2H-WS2 in P63/mmc; PBEsol; calculated smallest direct gap: 1.666 eV; vs expt.: smallest direct gap = 1.97 eV (spectroscopic ellipsometry)
Cs2PbSnBr6 in #123, uniaxially strained by +3.6% along [100]; r2SCAN; calculated band gap: 1.28 eV
Ga2AlPAs2 in #156; PET-MAD-S 1.6 (machine-learned potential); shear modulus (Hill average): 42.48 GPa; Young's modulus (Hill average): 105.8 GPa; elastic constant C11: 133.9 GPa; elastic constant C12: 41.34 GPa; elastic constant C13: 32.32 GPa; elastic constant C33: 143.1 GPa
CaMgCl4 in #123; PBEsol; density: 2.539 g/cm³; mean distance to the nearest neighbour: 2.773 Å; lattice constant a: 4.558 Å; lattice constant c: 6.490 Å; mean distance from the Cl site to its 10 nearest neighbours: 3.058 Å